Relaxed structures from a DFT study of vanadium (V, which isn't a vacancy) on Hf's site in HfS2 (P-3m1)

They can include metastable forms and reference structures, such as a clean host or a free molecule. Learned potentials proposed many of the starting structures, and made any amorphous part.

A periodic cell (Hf17S36V, charge +1), relaxed in r2SCAN+rVV10:
54
Lattice="10.8913 0 0 5.4457 9.4321 0 0 0 11.7602" pbc="T T T"
Hf 5.456 3.148 0.058
Hf 10.886 6.28 0.057
V 10.867 0.035 0.295
S 10.893 1.973 1.435
S 3.621 2.088 1.44
S 7.285 2.087 1.44
S 9.054 5.22 1.428
S 12.733 5.224 1.423
S 5.455 5.261 1.43
S 7.153 8.446 1.419
S 10.9 8.4 1.438
S 14.627 8.428 1.426
S 1.814 1.046 4.427
S 9.081 1.045 4.424
S 5.45 1.054 4.431
S 3.635 4.192 4.434
S 7.259 4.19 4.432
S 10.896 4.185 4.414
S 5.447 7.342 4.424
S 9.069 7.342 4.414
S 12.72 7.34 4.413
Hf 10.894 6.291 5.837
Hf 3.636 0.001 5.862
Hf 1.817 3.146 5.866
Hf 5.447 3.145 5.87
Hf 9.079 3.145 5.861
Hf 3.633 6.29 5.864
Hf 7.261 6.288 5.863
Hf 5.446 9.431 5.878
Hf 12.706 9.43 5.863
S 3.626 2.091 7.304
S 7.269 2.091 7.301
S 10.893 2.098 7.3
S 5.447 5.247 7.305
S 9.087 5.246 7.287
S 12.701 5.247 7.29
S 7.267 8.384 7.299
S 10.894 8.376 7.29
S 14.519 8.384 7.302
S 5.453 1.06 10.329
S 3.652 4.173 10.314
S 7.254 4.18 10.316
S 10.899 4.179 10.345
S 9.081 7.344 10.345
S 1.688 0.97 10.434
S 9.227 0.963 10.442
S 12.712 7.341 10.351
S 5.45 7.475 10.415
Hf 3.624 0.017 11.733
Hf 7.258 0.017 11.742
Hf 1.848 3.137 11.716
Hf 9.061 3.141 11.713
Hf 3.66 6.286 11.713
Hf 7.24 6.303 11.711

A periodic cell (Hf17S36V, charge -1, atomic moments summing to 1.8 μB), relaxed in r2SCAN+rVV10:
54
Lattice="10.8913 0 0 5.4457 9.4321 0 0 0 11.7602" pbc="T T T"
V 0.007 0.002 0.002
Hf 3.663 6.336 0.033
Hf 7.242 6.329 0
Hf 10.897 6.287 0.047
Hf 12.773 9.427 0.031
S 10.903 2.031 1.399
S 3.629 2.095 1.415
S 7.259 2.115 1.426
S 5.462 5.231 1.437
S 9.064 5.23 1.434
S 12.711 5.222 1.428
S 7.21 8.419 1.4
S 10.881 8.393 1.424
S 14.559 8.399 1.439
S 1.817 1.054 4.449
S 5.452 1.057 4.449
S 9.072 1.051 4.45
S 3.633 4.191 4.443
S 7.258 4.186 4.449
S 10.895 4.189 4.441
S 12.711 7.336 4.444
S 5.443 7.334 4.454
S 9.077 7.336 4.451
Hf 3.634 0.006 5.88
Hf 10.889 0.003 5.88
Hf 5.441 3.149 5.886
Hf 9.08 3.146 5.879
Hf 1.819 3.151 5.88
Hf 3.628 6.281 5.881
Hf 7.259 6.281 5.881
Hf 10.898 6.283 5.874
Hf 12.707 9.429 5.88
S 3.628 2.099 7.317
S 7.261 2.096 7.311
S 10.896 2.101 7.31
S 5.443 5.242 7.32
S 9.082 5.242 7.311
S 12.706 5.239 7.318
S 7.264 8.382 7.304
S 10.891 8.377 7.309
S 14.521 8.378 7.311
S 1.79 1.033 10.322
S 5.467 1.04 10.336
S 3.629 4.215 10.326
S 7.277 4.199 10.332
S 10.892 4.203 10.321
S 9.085 7.324 10.326
S 9.138 1.015 10.36
S 12.712 7.333 10.351
S 5.449 7.401 10.361
Hf 3.576 0.004 11.728
Hf 1.797 3.096 11.725
Hf 5.437 3.146 11.714
Hf 9.111 3.107 11.758

A periodic cell (Hf17S36V, charge -3), relaxed in r2SCAN+rVV10:
54
Lattice="10.8913 0 0 5.4457 9.4321 0 0 0 11.7602" pbc="T T T"
V 0.018 0.008 0.015
Hf 7.349 0.004 0.042
Hf 9.103 3.107 0.018
Hf 7.244 6.329 0.01
Hf 3.677 6.367 0.045
Hf 10.907 6.296 0.066
S 10.87 2.007 1.42
S 3.613 2.084 1.439
S 9.075 5.239 1.445
S 12.715 5.224 1.434
S 7.175 8.403 1.417
S 10.883 8.398 1.435
S 7.26 2.107 1.456
S 5.456 5.231 1.452
S 14.577 8.417 1.466
S 10.89 4.196 4.449
S 1.817 1.052 4.455
S 5.452 1.056 4.461
S 9.076 1.051 4.451
S 3.639 4.199 4.464
S 7.26 4.196 4.456
S 5.448 7.338 4.456
S 9.077 7.34 4.451
S 12.717 7.343 4.455
Hf 7.265 -0.001 5.893
Hf 10.89 0 5.894
Hf 5.447 3.144 5.906
Hf 9.074 3.14 5.89
Hf 12.699 3.142 5.887
Hf 3.635 6.292 5.9
Hf 7.262 6.294 5.897
Hf 10.889 6.29 5.882
Hf 9.071 9.43 5.894
S 3.617 2.088 7.329
S 7.26 2.09 7.336
S 10.887 2.094 7.332
S 5.445 5.239 7.338
S 9.077 5.238 7.332
S 12.696 5.234 7.324
S 7.258 8.382 7.338
S 10.884 8.375 7.327
S 14.519 8.38 7.335
S 1.767 1.019 10.319
S 10.889 4.2 10.337
S 9.085 7.331 10.335
S 5.459 1.032 10.357
S 9.168 1.032 10.376
S 3.626 4.211 10.361
S 7.263 4.193 10.353
S 12.723 7.346 10.357
S 5.475 7.428 10.374
Hf 1.772 3.064 11.749
Hf 5.429 3.132 11.732
Hf 8.989 9.43 11.751

A periodic cell (Hf17S36V, charge -3, atomic moments summing to 3.1 μB), relaxed in r2SCAN+rVV10:
54
Lattice="10.8913 0 0 5.4457 9.4321 0 0 0 11.7602" pbc="T T T"
V 0.005 0.001 0
Hf 3.679 6.362 0.001
Hf 7.226 6.359 0.001
Hf 8.997 9.431 0.001
Hf 10.896 6.29 0.065
S 3.646 2.104 1.427
S 7.26 2.099 1.427
S 10.893 2.079 1.433
S 5.45 5.233 1.429
S 9.07 5.233 1.42
S 12.72 5.231 1.419
S 7.25 8.391 1.434
S 10.894 8.398 1.421
S 14.544 8.397 1.435
S 1.817 1.06 4.445
S 5.448 1.061 4.445
S 9.077 1.058 4.443
S 3.632 4.201 4.441
S 7.261 4.199 4.443
S 10.892 4.199 4.439
S 5.446 7.344 4.444
S 9.078 7.344 4.443
S 12.71 7.345 4.44
Hf 0 0 5.88
Hf 3.631 0.001 5.881
Hf 1.817 3.146 5.88
Hf 5.444 3.147 5.885
Hf 9.077 3.143 5.88
Hf 3.632 6.286 5.88
Hf 7.261 6.288 5.88
Hf 10.896 6.286 5.875
Hf 12.71 9.431 5.879
S 3.631 2.087 7.32
S 7.26 2.087 7.318
S 10.894 2.088 7.315
S 5.447 5.233 7.322
S 9.079 5.232 7.316
S 12.709 5.231 7.319
S 7.262 8.373 7.316
S 10.893 8.372 7.316
S 14.522 8.371 7.316
S 1.802 1.037 10.325
S 5.452 1.035 10.339
S 9.096 1.043 10.326
S 3.626 4.203 10.341
S 7.277 4.2 10.34
S 10.896 4.201 10.33
S 9.087 7.334 10.332
S 12.7 7.33 10.332
S 5.453 7.354 10.327
Hf 5.451 3.143 11.695
Hf 7.349 0.001 11.759
Hf 1.776 3.071 11.759
Hf 9.122 3.076 11.759

A periodic cell (Hf17S36V, charge -2, atomic moments summing to 2.5 μB), relaxed in r2SCAN+rVV10 with forces of up to 0.11 eV/Å left:
54
Lattice="10.8913 0 0 5.4457 9.4321 0 0 0 11.7602" pbc="T T T"
V 0.004 0.001 0
Hf 7.34 0.002 0.004
Hf 3.67 6.355 0.006
Hf 7.23 6.353 0.002
Hf 10.903 6.293 0.058
S 3.641 2.101 1.424
S 7.256 2.102 1.429
S 10.895 2.064 1.42
S 5.448 5.228 1.428
S 9.073 5.232 1.419
S 12.722 5.229 1.424
S 7.241 8.402 1.425
S 10.893 8.4 1.424
S 14.547 8.398 1.434
S 1.819 1.052 4.45
S 5.45 1.057 4.449
S 9.076 1.051 4.448
S 3.636 4.192 4.448
S 7.261 4.19 4.446
S 10.892 4.192 4.443
S 5.446 7.337 4.449
S 9.075 7.338 4.447
S 12.714 7.339 4.45
Hf 0.002 0.001 5.88
Hf 3.632 0.001 5.879
Hf 7.262 0.003 5.883
Hf 5.448 3.147 5.889
Hf 9.078 3.145 5.881
Hf 12.707 3.146 5.878
Hf 3.636 6.284 5.884
Hf 7.26 6.286 5.881
Hf 10.893 6.286 5.873
S 3.628 2.095 7.313
S 7.263 2.096 7.317
S 10.894 2.097 7.313
S 5.448 5.238 7.321
S 9.078 5.241 7.314
S 12.705 5.239 7.313
S 7.264 8.381 7.312
S 10.89 8.377 7.312
S 14.521 8.38 7.31
S 1.797 1.035 10.325
S 5.452 1.032 10.333
S 9.104 1.031 10.334
S 3.625 4.203 10.336
S 7.274 4.202 10.338
S 10.896 4.205 10.329
S 9.092 7.33 10.33
S 12.704 7.333 10.332
S 5.449 7.37 10.339
Hf 5.446 3.138 11.7
Hf 1.782 3.079 11.752
Hf 9.115 3.081 11.756
Hf 9.005 9.431 11.753

A periodic cell (Hf17S36V, charge -2, atomic moments summing to 1.2 μB), relaxed in r2SCAN+rVV10:
54
Lattice="10.8913 0 0 5.4457 9.4321 0 0 0 11.7602" pbc="T T T"
V 0.004 0.001 0.001
Hf 9.104 3.108 -0.001
Hf 10.9 6.292 0.049
Hf 14.547 6.335 0.025
Hf 12.764 9.428 0.025
S 10.898 2.038 1.392
S 3.636 2.095 1.411
S 7.258 2.106 1.426
S 5.456 5.23 1.426
S 9.072 5.234 1.43
S 12.712 5.225 1.429
S 7.215 8.415 1.392
S 10.885 8.395 1.429
S 14.553 8.399 1.428
S 1.816 1.056 4.44
S 5.449 1.06 4.443
S 9.076 1.056 4.442
S 3.634 4.202 4.444
S 7.26 4.199 4.444
S 10.893 4.199 4.438
S 5.446 7.346 4.442
S 9.074 7.348 4.438
S 12.711 7.348 4.438
Hf 0 0 5.881
Hf 3.632 0.002 5.88
Hf 7.263 -0.001 5.881
Hf 1.817 3.143 5.881
Hf 5.447 3.144 5.888
Hf 9.078 3.142 5.881
Hf 3.632 6.29 5.881
Hf 7.26 6.288 5.881
Hf 10.893 6.29 5.874
S 3.63 2.086 7.324
S 7.264 2.085 7.325
S 10.893 2.087 7.319
S 5.446 5.232 7.325
S 9.079 5.232 7.316
S 12.707 5.231 7.318
S 7.263 8.376 7.317
S 10.892 8.374 7.319
S 14.523 8.375 7.322
S 1.792 1.033 10.332
S 5.462 1.037 10.33
S 3.632 4.209 10.329
S 7.274 4.199 10.33
S 10.891 4.204 10.331
S 9.089 7.327 10.33
S 12.709 7.336 10.347
S 9.131 1.019 10.366
S 5.448 7.394 10.367
Hf 3.583 0.004 11.733
Hf 1.799 3.098 11.733
Hf 5.445 3.141 11.709
Hf 7.245 6.326 11.758

A periodic cell (Hf17S36V, atomic moments summing to 0.9 μB), relaxed in r2SCAN+rVV10 with forces of up to 0.12 eV/Å left:
54
Lattice="10.8913 0 0 5.4457 9.4321 0 0 0 11.7602" pbc="T T T"
Hf 3.613 0 0.008
Hf 7.288 0.005 0.006
Hf 5.444 3.139 -0.001
Hf 3.659 6.335 0.024
Hf 7.241 6.336 0.026
V 10.909 0.08 0.104
Hf 10.893 6.296 0.058
S 10.903 1.976 1.402
S 3.619 2.105 1.427
S 7.281 2.105 1.43
S 5.45 5.235 1.442
S 9.076 5.212 1.44
S 12.712 5.213 1.44
S 7.204 8.432 1.427
S 14.587 8.427 1.411
S 10.894 8.391 1.454
S 1.814 1.045 4.444
S 9.079 1.045 4.444
S 5.448 1.052 4.449
S 10.893 4.186 4.439
S 5.447 7.335 4.45
S 9.072 7.335 4.443
S 12.714 7.335 4.441
S 3.634 4.19 4.451
S 7.259 4.189 4.45
Hf 3.632 -0.001 5.878
Hf 1.816 3.142 5.88
Hf 5.446 3.144 5.888
Hf 9.078 3.142 5.878
Hf 3.634 6.287 5.882
Hf 7.26 6.286 5.883
Hf 10.893 6.287 5.868
Hf 5.445 9.43 5.883
Hf 12.708 9.43 5.879
S 3.627 2.091 7.318
S 7.265 2.091 7.317
S 10.892 2.094 7.312
S 5.446 5.241 7.322
S 9.081 5.238 7.309
S 12.704 5.239 7.309
S 7.263 8.383 7.314
S 10.892 8.378 7.308
S 14.521 8.383 7.315
S 5.449 1.049 10.335
S 3.64 4.196 10.322
S 7.263 4.2 10.326
S 10.894 4.205 10.334
S 1.731 0.992 10.389
S 9.167 0.993 10.384
S 9.078 7.332 10.354
S 12.712 7.335 10.354
S 5.452 7.445 10.406
Hf 9.061 3.136 11.712
Hf 1.829 3.151 11.71

A periodic cell (Hf17S36V, charge +1), relaxed in r2SCAN+rVV10:
54
Lattice="10.8913 0 0 5.4457 9.4321 0 0 0 11.7602" pbc="T T T"
Hf 12.702 3.172 0.037
Hf 9.144 9.39 0.012
Hf 12.767 9.379 0.042
Hf 14.49 6.315 0.068
S 10.902 1.896 1.325
S 7.099 8.474 1.33
S 3.615 2.06 1.419
S 7.264 2.078 1.421
S 5.453 5.234 1.424
S 9.056 5.217 1.42
S 14.559 8.389 1.419
S 12.672 5.211 1.463
S 10.86 8.353 1.45
S 1.817 1.045 4.447
S 10.893 4.186 4.449
S 9.08 1.049 4.457
S 5.448 1.057 4.465
S 3.639 4.188 4.461
S 7.26 4.191 4.47
S 5.452 7.335 4.452
S 9.069 7.337 4.45
S 12.716 7.338 4.454
Hf 1.818 3.144 5.886
Hf 5.448 3.147 5.913
Hf 9.081 3.142 5.894
Hf 3.638 6.288 5.889
Hf 7.26 6.29 5.897
Hf 10.893 6.288 5.883
Hf 5.45 9.43 5.881
Hf 9.079 9.431 5.886
Hf 12.712 9.431 5.893
S 3.623 2.09 7.334
S 7.27 2.093 7.336
S 10.899 2.088 7.329
S 5.449 5.249 7.342
S 9.08 5.242 7.324
S 12.708 5.239 7.317
S 7.26 8.389 7.333
S 10.891 8.381 7.321
S 14.529 8.383 7.327
S 1.711 0.982 10.295
S 5.429 1.018 10.327
S 3.606 4.18 10.346
S 7.256 4.183 10.312
S 10.895 4.16 10.33
S 9.064 7.328 10.323
S 12.711 7.316 10.344
S 9.164 0.954 10.359
S 5.429 7.461 10.371
V 0.197 0.013 11.571
Hf 5.433 3.118 11.738
Hf 9.075 3.063 11.743
Hf 10.849 6.25 11.741
Hf 7.241 6.25 11.753

A periodic cell (Hf35S72V, charge +1), relaxed in r2SCAN+rVV10 with forces of up to 0.11 eV/Å left:
108
Lattice="10.8913 -6.2881 -5.8801 0 12.5762 -5.8801 10.8913 6.2881 5.8801" pbc="T T T"
V 10.876 6.324 -11.479
S 10.888 -2.127 -7.315
S 9.081 1.033 -7.316
S 12.702 1.034 -7.317
S 7.267 4.199 -7.328
S 10.893 4.196 -7.329
S 14.518 4.197 -7.33
S 9.078 7.338 -7.329
S 12.707 7.338 -7.329
S 5.433 7.354 -7.316
S 16.349 7.352 -7.316
S 3.607 10.499 -7.325
S 7.242 10.486 -7.315
S 10.892 10.477 -7.327
S 14.54 10.487 -7.314
S 18.178 10.504 -7.316
Hf 7.264 0.007 -5.882
Hf 10.894 -0.016 -5.875
Hf 14.518 0.007 -5.88
Hf 9.08 3.141 -5.894
Hf 12.706 3.142 -5.894
Hf 3.632 6.301 -5.88
Hf 7.256 6.298 -5.892
Hf 10.892 6.292 -5.881
Hf 14.527 6.294 -5.892
Hf 18.15 6.298 -5.88
Hf 5.421 9.447 -5.873
Hf 9.068 9.435 -5.892
Hf 12.715 9.435 -5.892
Hf 16.359 9.442 -5.873
Hf 7.255 12.571 -5.882
S 10.893 -4.304 -4.468
S 9.08 -1.085 -4.457
S 12.704 -1.086 -4.459
S 7.264 2.092 -4.46
S 10.893 2.09 -4.459
S 14.521 2.095 -4.459
S 5.443 5.243 -4.46
S 9.072 5.24 -4.462
S 12.711 5.24 -4.461
S 16.341 5.243 -4.459
S 3.595 8.41 -4.458
S 7.25 8.394 -4.458
S 10.892 8.392 -4.461
S 14.531 8.39 -4.458
S 18.189 8.41 -4.461
S 5.409 11.55 -4.456
S 9.073 11.533 -4.46
S 12.713 11.533 -4.459
S 16.374 11.548 -4.455
S 1.702 11.595 -4.479
S 20.075 11.591 -4.475
S 16.357 1.056 -1.453
S 3.631 4.18 -1.458
S 18.156 4.176 -1.457
S 9.088 13.633 -1.457
S 12.694 13.639 -1.452
S 9.065 1.047 -1.443
S 12.721 1.047 -1.444
S 5.425 1.055 -1.449
S 7.246 4.186 -1.439
S 10.893 4.19 -1.444
S 14.542 4.183 -1.437
S 5.437 7.329 -1.445
S 9.073 7.341 -1.446
S 12.711 7.34 -1.445
S 16.346 7.328 -1.445
S 7.263 10.494 -1.443
S 10.891 10.499 -1.439
S 14.521 10.494 -1.442
S 10.89 16.928 -1.354
S 1.671 0.973 -1.345
S 20.119 0.967 -1.337
Hf 3.619 0.029 -0.051
Hf 1.855 3.134 -0.064
Hf 19.929 3.137 -0.054
Hf 9.115 15.708 -0.067
Hf 12.673 15.72 -0.062
Hf 10.891 0.004 -0.021
Hf 14.524 -0.003 -0.003
Hf 18.151 0.038 -0.046
Hf 5.452 3.148 0.01
Hf 9.078 3.147 -0.011
Hf 12.707 3.147 -0.01
Hf 16.336 3.146 0.012
Hf 7.262 6.292 -0.011
Hf 10.891 6.292 -0.011
Hf 14.522 6.291 -0.011
Hf 5.448 9.435 -0.022
Hf 9.075 9.434 -0.011
Hf 12.708 9.434 -0.012
Hf 16.337 9.436 -0.022
Hf 10.892 12.575 0.008
S 3.609 2.087 1.425
S 7.253 2.097 1.428
S 10.892 2.097 1.422
S 14.532 2.097 1.428
S 18.174 2.089 1.434
S 5.442 5.239 1.428
S 9.075 5.242 1.42
S 12.708 5.242 1.42
S 16.343 5.236 1.428
S 7.259 8.388 1.422
S 10.892 8.389 1.42
S 14.525 8.388 1.421
S 9.079 11.537 1.428
S 12.703 11.538 1.427
S 10.894 14.701 1.423

A periodic cell (Hf35S72V, charge -1, atomic moments summing to 1.8 μB), relaxed in r2SCAN+rVV10:
108
Lattice="10.8913 -6.2881 -5.8801 0 12.5762 -5.8801 10.8913 6.2881 5.8801" pbc="T T T"
S 10.895 -2.1 -7.316
S 9.086 1.043 -7.309
S 12.706 1.044 -7.311
S 7.267 4.194 -7.312
S 10.897 4.192 -7.31
S 14.525 4.193 -7.312
S 5.448 7.344 -7.309
S 9.08 7.338 -7.31
S 12.713 7.337 -7.31
S 16.345 7.344 -7.308
S 3.63 10.482 -7.316
S 7.259 10.479 -7.311
S 10.896 10.479 -7.312
S 14.534 10.479 -7.309
S 18.161 10.483 -7.313
Hf 9.117 -3.208 -5.882
Hf 7.279 -0.022 -5.88
Hf 10.897 -0.022 -5.866
Hf 5.451 3.145 -5.88
Hf 9.082 3.138 -5.879
Hf 12.712 3.138 -5.879
Hf 3.622 6.312 -5.88
Hf 7.26 6.293 -5.879
Hf 10.896 6.289 -5.881
Hf 14.533 6.292 -5.879
Hf 5.432 9.445 -5.866
Hf 9.075 9.437 -5.879
Hf 12.717 9.437 -5.878
Hf 16.36 9.444 -5.864
Hf 1.783 9.497 -5.879
Hf 18.23 12.576 -5.878
S 10.897 -4.245 -4.465
S 7.266 2.093 -4.451
S 14.526 2.093 -4.45
S 5.447 5.243 -4.451
S 16.345 5.242 -4.45
S 9.077 11.531 -4.451
S 1.776 11.556 -4.462
S 20.016 11.555 -4.458
S 9.083 -1.06 -4.449
S 12.711 -1.06 -4.449
S 10.897 2.094 -4.445
S 9.08 5.24 -4.448
S 12.712 5.24 -4.448
S 3.626 8.393 -4.448
S 7.263 8.387 -4.445
S 10.895 8.386 -4.448
S 14.528 8.386 -4.445
S 18.166 8.39 -4.446
S 5.44 11.535 -4.449
S 12.714 11.531 -4.45
S 16.35 11.534 -4.446
S 1.775 1.022 -1.422
S 5.441 1.043 -1.434
S 9.078 1.047 -1.43
S 12.714 1.047 -1.43
S 16.352 1.043 -1.432
S 20.015 1.021 -1.419
S 3.626 4.187 -1.434
S 7.264 4.191 -1.435
S 10.896 4.191 -1.432
S 14.528 4.191 -1.436
S 18.166 4.185 -1.433
S 5.447 7.335 -1.43
S 9.08 7.338 -1.432
S 12.712 7.337 -1.432
S 16.345 7.334 -1.429
S 7.266 10.484 -1.43
S 10.895 10.484 -1.435
S 14.526 10.485 -1.429
S 9.081 13.637 -1.432
S 12.709 13.637 -1.432
S 10.894 16.822 -1.416
V 0.004 0.001 0
Hf 3.561 0.001 -0.003
Hf 7.239 0 -0.001
Hf 10.896 0.001 0
Hf 14.552 0.002 0
Hf 1.784 3.081 -0.004
Hf 5.432 3.133 -0.016
Hf 9.075 3.14 -0.002
Hf 12.717 3.141 -0.001
Hf 16.36 3.132 -0.015
Hf 3.622 6.267 0
Hf 7.26 6.286 -0.001
Hf 10.896 6.288 0
Hf 14.532 6.285 -0.002
Hf 5.451 9.433 0
Hf 9.081 9.44 -0.001
Hf 12.711 9.44 -0.002
Hf 7.279 12.598 0
Hf 10.894 12.599 -0.014
Hf 9.116 15.784 0.004
S 3.63 2.094 1.433
S 7.258 2.098 1.428
S 10.896 2.098 1.432
S 14.533 2.099 1.43
S 18.161 2.095 1.435
S 5.447 5.234 1.428
S 9.08 5.24 1.43
S 12.712 5.24 1.43
S 16.344 5.233 1.429
S 7.267 8.384 1.432
S 10.896 8.386 1.43
S 14.525 8.384 1.431
S 9.085 11.533 1.43
S 12.706 11.534 1.429
S 10.896 14.677 1.436

A periodic cell (Hf35S72V, charge -2, atomic moments summing to 2.5 μB), relaxed in r2SCAN+rVV10:
108
Lattice="10.8913 -6.2881 -5.8801 0 12.5762 -5.8801 10.8913 6.2881 5.8801" pbc="T T T"
S 10.892 -2.103 -7.322
S 9.084 1.042 -7.31
S 12.701 1.042 -7.311
S 7.263 4.193 -7.311
S 10.893 4.19 -7.309
S 14.522 4.193 -7.311
S 5.444 7.345 -7.309
S 9.075 7.338 -7.309
S 12.71 7.338 -7.308
S 16.341 7.345 -7.308
S 3.626 10.483 -7.322
S 7.254 10.478 -7.31
S 10.893 10.479 -7.311
S 14.531 10.478 -7.309
S 18.159 10.484 -7.322
Hf 9.136 -3.245 -5.881
Hf 7.284 -0.037 -5.882
Hf 10.892 -0.038 -5.863
Hf 5.447 3.144 -5.881
Hf 9.076 3.132 -5.879
Hf 12.709 3.132 -5.879
Hf 3.609 6.325 -5.88
Hf 7.251 6.293 -5.879
Hf 10.893 6.288 -5.884
Hf 14.534 6.293 -5.879
Hf 9.068 9.439 -5.879
Hf 12.717 9.439 -5.878
Hf 1.758 9.534 -5.88
Hf 5.414 9.452 -5.862
Hf 16.371 9.452 -5.861
S 12.707 -1.059 -4.45
S 7.262 2.092 -4.454
S 14.523 2.092 -4.454
S 5.443 5.242 -4.453
S 9.077 5.239 -4.452
S 12.708 5.239 -4.451
S 16.342 5.242 -4.453
S 10.892 8.385 -4.451
S 9.074 11.531 -4.453
S 12.711 11.531 -4.453
S 10.893 -4.21 -4.428
S 9.078 -1.059 -4.45
S 10.893 2.093 -4.448
S 3.623 8.39 -4.449
S 7.26 8.386 -4.447
S 14.525 8.386 -4.447
S 18.163 8.39 -4.449
S 1.801 11.538 -4.428
S 5.437 11.534 -4.45
S 16.348 11.534 -4.449
S 19.984 11.538 -4.428
S 1.8 1.038 -1.453
S 19.985 1.038 -1.453
S 10.892 16.787 -1.453
S 5.437 1.042 -1.433
S 9.074 1.045 -1.429
S 12.711 1.045 -1.428
S 16.348 1.042 -1.432
S 3.622 4.186 -1.433
S 7.26 4.19 -1.435
S 10.892 4.191 -1.431
S 14.525 4.19 -1.434
S 18.163 4.186 -1.432
S 5.443 7.334 -1.429
S 9.077 7.337 -1.43
S 12.708 7.337 -1.43
S 16.342 7.334 -1.428
S 7.262 10.484 -1.428
S 10.892 10.483 -1.434
S 14.523 10.484 -1.428
S 9.078 13.635 -1.432
S 12.707 13.635 -1.432
V 0.001 0 0
Hf 3.515 0 -0.001
Hf 7.22 0 -0.001
Hf 10.892 0 -0.001
Hf 14.565 0 0
Hf 18.269 0 0
Hf 1.758 3.043 -0.001
Hf 5.414 3.125 -0.02
Hf 9.068 3.137 -0.003
Hf 12.717 3.137 -0.003
Hf 16.371 3.124 -0.02
Hf 3.61 6.251 -0.002
Hf 7.251 6.283 -0.003
Hf 10.892 6.289 0.002
Hf 14.534 6.283 -0.003
Hf 5.447 9.432 -0.001
Hf 9.076 9.445 -0.002
Hf 12.709 9.444 -0.002
Hf 7.284 12.613 0
Hf 10.892 12.615 -0.019
Hf 9.136 15.822 0
S 3.625 2.093 1.44
S 7.254 2.098 1.427
S 10.892 2.097 1.429
S 14.531 2.099 1.428
S 18.159 2.093 1.441
S 5.444 5.231 1.427
S 9.075 5.238 1.427
S 12.71 5.238 1.427
S 16.341 5.231 1.427
S 7.263 8.383 1.429
S 10.893 8.387 1.428
S 14.522 8.383 1.429
S 9.084 11.534 1.429
S 12.701 11.534 1.429
S 10.893 14.679 1.441

A periodic cell (Hf35S72V, atomic moments summing to 0.9 μB), relaxed in r2SCAN+rVV10 with forces of up to 0.13 eV/Å left:
108
Lattice="10.8913 -6.2881 -5.8801 0 12.5762 -5.8801 10.8913 6.2881 5.8801" pbc="T T T"
V 10.897 6.349 -11.697
S 10.896 -2.105 -7.326
S 9.079 1.049 -7.312
S 12.706 1.048 -7.311
S 7.263 4.202 -7.315
S 10.892 4.2 -7.314
S 14.52 4.203 -7.316
S 9.078 7.345 -7.317
S 12.706 7.345 -7.318
S 5.441 7.357 -7.312
S 16.343 7.357 -7.312
S 3.615 10.501 -7.309
S 7.253 10.49 -7.312
S 10.892 10.486 -7.318
S 14.531 10.489 -7.312
S 18.167 10.496 -7.311
Hf 7.268 0.005 -5.875
Hf 10.892 -0.01 -5.878
Hf 14.517 0.003 -5.876
Hf 5.444 3.158 -5.884
Hf 9.08 3.151 -5.883
Hf 12.704 3.15 -5.883
Hf 3.622 6.318 -5.881
Hf 7.258 6.301 -5.884
Hf 10.892 6.297 -5.88
Hf 14.527 6.302 -5.883
Hf 18.163 6.32 -5.882
Hf 9.073 9.443 -5.882
Hf 12.712 9.443 -5.881
Hf 1.79 9.492 -5.867
Hf 5.433 9.452 -5.87
Hf 16.352 9.452 -5.87
Hf 19.993 9.499 -5.863
S 10.885 -4.306 -4.501
S 9.086 -1.082 -4.461
S 12.698 -1.085 -4.46
S 14.52 2.097 -4.451
S 9.075 5.249 -4.45
S 12.71 5.249 -4.451
S 5.442 5.254 -4.453
S 16.343 5.254 -4.454
S 10.892 8.394 -4.45
S 9.074 11.539 -4.453
S 12.711 11.539 -4.453
S 1.742 11.588 -4.465
S 20.041 11.592 -4.454
S 7.264 2.099 -4.45
S 10.892 2.093 -4.45
S 3.619 8.41 -4.443
S 7.258 8.396 -4.449
S 14.526 8.396 -4.448
S 18.166 8.411 -4.442
S 5.431 11.547 -4.445
S 16.355 11.547 -4.445
S 1.735 1 -1.405
S 20.056 1.003 -1.401
S 5.43 1.053 -1.433
S 9.073 1.057 -1.433
S 12.713 1.057 -1.433
S 16.357 1.052 -1.433
S 3.623 4.182 -1.446
S 7.257 4.199 -1.434
S 10.893 4.202 -1.436
S 14.528 4.198 -1.434
S 18.158 4.185 -1.446
S 5.44 7.338 -1.432
S 9.076 7.347 -1.436
S 12.709 7.347 -1.436
S 16.343 7.339 -1.431
S 7.263 10.5 -1.434
S 10.892 10.503 -1.437
S 14.522 10.499 -1.433
S 9.084 13.672 -1.428
S 12.701 13.667 -1.429
S 10.894 16.913 -1.37
Hf 19.959 3.119 -0.054
Hf 3.586 0.015 0.003
Hf 7.246 0.008 -0.003
Hf 10.892 0.01 -0.005
Hf 14.54 0.006 -0.003
Hf 18.202 0.008 0.001
Hf 1.826 3.116 -0.048
Hf 5.447 3.14 -0.002
Hf 16.338 3.14 -0.001
Hf 9.077 3.153 -0.003
Hf 12.708 3.153 -0.003
Hf 7.262 6.297 -0.001
Hf 10.892 6.301 -0.003
Hf 14.522 6.297 0
Hf 5.449 9.446 -0.005
Hf 9.08 9.449 -0.006
Hf 12.705 9.449 -0.006
Hf 10.892 12.608 -0.008
S 3.614 2.11 1.432
S 7.257 2.106 1.432
S 10.893 2.108 1.432
S 14.528 2.104 1.432
S 18.175 2.107 1.428
S 5.444 5.243 1.428
S 16.341 5.243 1.429
S 9.078 5.25 1.431
S 12.706 5.25 1.431
S 7.264 8.396 1.429
S 10.892 8.398 1.427
S 14.521 8.396 1.43
S 9.08 11.547 1.427
S 12.704 11.546 1.427
S 10.891 14.694 1.442
